Simulation summary

When In2Te2Se (Cc) is calculated with HSE, the computed minimum direct energy gap is 1.69 eV.
When cubic ZrCa6O8 (No. 225) is calculated with HSE, the computed minimum direct energy gap is 5.76 eV.
We ran HSE on rhombohedral AlInZn3O6 (No. 160) and found that its computed minimum direct energy gap is 3.10 eV and its bandgap calculated with spin–orbit coupling (SOC) is 3.09 eV.
When tetragonal Al2CuAgTe4 (No. 82) is calculated with HSE, the computed minimum direct energy gap is 2.13 eV and the bandgap calculated with spin–orbit coupling (SOC) is 1.91 eV.
We ran HSE on monoclinic BeAlSiO5H (No. 14) and found that its computed minimum direct energy gap is 7.67 eV.
We ran HSE on orthorhombic NbLiCs2O4 (No. 36) and found that its computed minimum direct energy gap is 5.83 eV and its bandgap calculated with spin–orbit coupling (SOC) is 5.81 eV.
We ran HSE on cubic In5Bi3Se12 (No. 230) and found that its computed minimum direct energy gap is 1.96 eV.
We ran HSE on cubic trisilver arsenate (No. 218) and found that its computed minimum direct energy gap is 1.38 eV. When Ag3AsO4 (P-43n) is measured, the optical gap is 1.55 eV (from a Tauc plot for direct transitions, at an unstated temperature, by diffuse reflectance, on a powder).
We ran HSE on α-SnS (Pnma) and found that its computed minimum direct energy gap is 1.48 eV and its bandgap calculated with spin–orbit coupling (SOC) is 1.16 eV. Experimentally, it has a smallest direct gap of 1.3 eV (orthorhombic, approximate) and a band gap of 1.01 eV (powder, diffuse reflectance spectroscopy).
When orthorhombic ZnMgO2 (No. 26) is calculated with HSE, the computed minimum direct energy gap is 3.84 eV, the ρ_calc is 4.26 g/cm^3 and the E_compound − E_competing phases is 40 meV per atom. Experiment gives ZnMgO2 (alloy, P63mc) a band gap of 4.5 eV (film).
We ran HSE on hexagonal NbScN2 (No. 194) and found that its computed minimum direct energy gap is 0.40 eV, its ρ_calc is 6.47 g/cm^3 and its E_compound − E_competing phases is -118 meV per atom.
When Ca2Ta2O7 (Fd-3m) is calculated with HSE, the computed minimum direct energy gap is 3.79 eV.
We ran HSE on orthorhombic CdAgAsO4 (No. 43) and found that its computed minimum direct energy gap is 2.32 eV.
When α-strontium metasilicate (No. 15) is calculated with HSE, the computed minimum direct energy gap is 6.48 eV and the bandgap calculated with spin–orbit coupling (SOC) is 6.42 eV.
When tetragonal MgCu2GeSe4 (No. 121) is calculated with HSE, the computed minimum direct energy gap is 1.28 eV, the bandgap calculated with spin–orbit coupling (SOC) is 1.21 eV, the ρ_calc is 4.90 g/cm^3 and the E_compound − E_competing phases is -4 meV per atom.
We ran r²SCAN on rhombohedral LaSiTe3 (No. 148) and found that its computed minimum direct energy gap is 1.51 eV and its bandgap calculated with spin–orbit coupling (SOC) is 1.38 eV.
When hexagonal SnLiP (No. 186) is calculated with HSE, the computed minimum direct energy gap is 1.45 eV and the bandgap calculated with spin–orbit coupling (SOC) is 0.78 eV.
We ran HSE on titanium(IV) oxide-II (No. 60) and found that its computed minimum direct energy gap is 4.27 eV. As measured, TiO2 (anatase, I41/amd) has a smallest direct gap of 3.5 eV.
When monoclinic V3DyBa2O11 (No. 14) is calculated with HSE (remark: 4f levels left out), the computed minimum direct energy gap is 5.08 eV.
We ran HSE on orthorhombic MgB2C2 (No. 72) and found that its computed minimum direct energy gap is 1.55 eV.
When rhombohedral Ag24S8ClF7 (No. 146) is calculated with HSE, the computed minimum direct energy gap is 1.76 eV.
We ran HSE on NaCs2SbCl6 double perovskite (No. 225) and found that its computed minimum direct energy gap is 4.08 eV and its bandgap calculated with spin–orbit coupling (SOC) is 3.79 eV.
We ran HSE on orthorhombic NbSm3O7 (No. 63) (remark: 4f levels left out) and found that its computed minimum direct energy gap is 4.32 eV and its bandgap calculated with spin–orbit coupling (SOC) is 4.27 eV.
We ran HSE on rhombohedral As2Te2Se (No. 166) and found that its computed minimum direct energy gap is 0.90 eV.